Calculated properties

- intermetallic ZrAu₂ in I4/mmm, tetragonal: DFT (r2SCAN) electronic density of states near the Fermi level (within about 0.2 eV) 0.548 states/eV per atom, Fermi-surface average of vF 2.602 10⁵ m/s
- LuRu₃B₂ (lutetium ruthenium boride) in P6/mmm, hexagonal: hybrid DFT (HSE06) calculated VBM–CBM gap 0.0 eV; vs measured: band gap = 0 eV (a metal, no gap)
- TiIrSi (titanium iridium silicide) in P6̄2m, hexagonal: DFT (r2SCAN) calculated VBM–CBM gap 0.0 eV
- In₃GaAs₃Bi in R3m, rhombohedral: PET-OMat-S (machine-learned potential) Voigt–Reuss–Hill shear modulus 23.66 GPa, VRH Young's modulus 60.22 GPa, elastic stiffness constant C11 81.58 GPa, elastic stiffness constant C12 29.80 GPa, elastic stiffness constant C13 22.19 GPa, elastic stiffness constant C33 86.29 GPa
- Ti2Ni2Pd in C2/m: DFT (PBEsol) heat of formation -0.4 eV atom⁻¹
- In₂AlNAs₂ in I4̄m2, tetragonal, biaxially strained by -0.5% in the (001) plane: DFT (r2SCAN) a-axis length 3.942 Å, c-axis length 16.75 Å, density 5.365 g cm⁻³, average distance from each atom to its closest neighbor 2.341 Å, minimum distance from N to its nearest neighbors 2.255 Å, longest N bond length in the first coordination shell 2.255 Å
- InTe in Fm-3m, -3% uniaxial strain along [111], other dimensions held: MS2 electronic density of states near the Fermi level (within about 0.2 eV) 0.434 states/eV per atom, Fermi-surface average of vF 10.54 10⁵ m/s, strain-induced change in total energy 5.770 meV per atom, tension-positive uniaxial stress -1.964 GPa
- Ga3Ge in Fm-3m: PET-OMat-S (machine-learned potential) (remark: without LO-TO splitting) ω_max(Γ) 111 1/cm
- eta-AuSn₄ in Ccce, orthorhombic, biaxially strained by -1.6% in the (010) plane: HISS+SOC average volume per atom 25 Å³ per atom; vs measured: unstrained AuSn4 (Aea2): volume = 24.84 Å³/atom (diffraction)
- intermetallic LaAu₂AgZn₂ in P3̄m1, trigonal, in the SrAu₂AgZn₂ lattice: DFT (r2SCAN) calculated VBM–CBM gap 0.0 eV
- TaTe4 in P4/mcc, +1.6% uniaxial strain along [001]: DFT (PBEsol) strain-induced change in total energy 2.207 meV per atom, tension-positive uniaxial stress 1.519 GPa
- RbNaCa2AsSb in P4mm: HISS+SOC calculated minimum vertical band gap 1.607 eV
- WC (tungsten carbide) in P2₁/m, monoclinic: DFT (PBEsol) average volume per atom 11 Å³ per atom; vs measured: WC (P-6m2): volume = 10.32 Å³/atom (diffraction)
- Cs₃K₂AgSb₂ (cesium potassium silver antimonide) in R3̄m, rhombohedral, biaxially strained by -4.5% in the (0001) plane: PET-OMAD-S (machine-learned potential) average volume per atom 37 Å³ per atom
- TiNb2GaC3 in R3m: DFT (PBEsol) (remark: without LO-TO splitting) ω_max(Γ) 647 1/cm
- RbSr₂TaO₅ (rubidium strontium tantalum oxide) in Immm, orthorhombic: DFT (PBEsol) lowest zone-center optical phonon frequency (negative if imaginary) 71.43 1/cm, direction-averaged optical dielectric constant 4.017, mean phonon thermal conductivity κph at a temperature of 300 K 3.686 W m⁻¹ K⁻¹, average κL at room temperature (isotopically pure) 3.695 W m⁻¹ K⁻¹, long-wavelength index of refraction (isotropic average) 2.004
- Ag₂InBS₄ in I4̄, tetragonal, under biaxial strain of +3% in the (001) plane, other dimensions fixed: r2SCAN+D3(BJ) static dielectric constant κ 11
- Al₂CO in P4̄m2, tetragonal, biaxially strained by +2% in the (001) plane: DFT (r2SCAN) average volume per atom 11 Å³ per atom
- tetragonal YC₂ in I4/mmm, tetragonal, biaxially strained by -1% in the (001) plane: DFT (r2SCAN) a-axis length 3.640 Å, c-axis length 6.191 Å, density 4.573 g cm⁻³, average distance from each atom to its closest neighbor 1.678 Å, minimum distance from C to its nearest neighbors 1.293 Å, longest C bond length in the first coordination shell 1.293 Å; vs measured: unstrained YC2 (I4/mmm): a = 3.661, c = 6.173 Å; unstrained YC2 (tetragonal, I4/mmm): density = 4.53 g/cm³
- Ti₂Pt₂GeSi in R3m, rhombohedral: PBEsol+DMFT largest local d moment surviving at long times in the paramagnet 0.026 Bohr magnetons, largest equal-time local magnetic moment of any d shell 1.576 Bohr magnetons
- BaPb₃S₄ (barium lead sulfide) in Cmmm, orthorhombic: DFT (r2SCAN) calculated minimum vertical band gap 1.198 eV
- ordered Mg₀.₇₅Zn₀.₂₅O in P4/nmm, tetragonal, biaxially strained by -0.75% in the (001) plane: DFT (PBEsol) strain-induced change in total energy 1.184 meV per atom, average in-plane normal stress (+ tensile, − compressive) -2.459 GPa
- intermetallic SrScZn₂Ga₂ in P3̄m1, trigonal: HISS electronic density of states near the Fermi level (within about 0.2 eV) 0.315 states/eV per atom
- TaHfMo₂P₄ (tantalum hafnium molybdenum phosphide) in Amm2, orthorhombic: DFT (r2SCAN) heat of formation -0.9 eV atom⁻¹
- Cd₂HgSeTe₂ in P3m1, trigonal: PET-OMAD-S (machine-learned potential) B0 43 GPa
- MoIrGe (molybdenum iridium germanide) in F4̄3m, cubic: PBEsol+SOC average volume per atom 17 Å³ per atom
- Ga₂BP₃ in P3m1, trigonal, +1.2% uniaxial deformation along [0001]: GW (G0W0@HSE06) (remark: doubtful: the k-points may have missed a band edge, or a crossing of bands) calculated VBM–CBM gap 1.8 eV
- Mg₂PbSnS₄ (magnesium lead tin sulfide) in Pmm2, orthorhombic: DD-r2SCANH calculated VBM–CBM gap 1.5 eV
- RhAsS in P2₁3, cubic: DFT (PBEsol) (remark: without LO-TO splitting) ω_max(Γ) 379 1/cm
- ZrPbO4 in I41md: DFT (PBEsol) (remark: doubtful) static dielectric constant κ 31
- SrPtZn₂Si (strontium platinum zinc silicide) in I4mm, tetragonal: rMS-RPBEl (remark: doubtful: it includes the strain energy of another functional's geometry) heat of formation -0.5 eV atom⁻¹
- Ba₅Sb₂OTe in P4/mmm, tetragonal: DFT (PBEsol) heat of formation -1.6 eV atom⁻¹